Computed values

1. Au2 S1 (space group Pn-3m, No. 224), at 3 GPa: DFT-PBEsol lowest optical phonon at the zone centre (negative if imaginary) 11.05 cm⁻¹
2. erniggliite (Tl2As2SnS6): DFT-PBE volume 27.0 Å³/atom [lab value: volume 25.17 Å³/atom (diffraction)]